Computed values

[DFT-r2SCAN] monoclinic Na₅AgAs₂S₈ in Pm, No. 6: volume = 25.7 Å³ per atom
[DFT (LDA)] orthorhombic ZnGaSnSb₃ in Imm2, No. 44: volume = 30.0 Å³ per atom
[DFT-r2SCAN] tetragonal Fe₈Pt in I4/mmm, No. 139, no spin: volume = 10.6 Å³ per atom
[r2SCAN+rVV10] monoclinic H₄CdO₂F₂ in C2/m, No. 12: volume = 9.4 Å³ per atom
[DFT-r2SCAN] C40 TiSi₂, at 1.5 GPa: volume = 13.8 Å³ per atom [lab value: TiSi2 (Fddd) at ambient pressure: volume 14.14 Å³/atom (diffraction)]
[DFT-r2SCAN] tetragonal CsRb₂ReO₄ in I4̄2m, No. 121: volume = 21.8 Å³ per atom
[MACE-MPA-0 (machine-learned potential)] monoclinic Mg₂Nb₃O₈ in C2/m, No. 12: volume = 12.0 Å³ per atom
[MACE-MPA-0 (machine-learned potential)] rhombohedral MgLa₂HfO₆ in R3̄, No. 148: volume = 13.3 Å³ per atom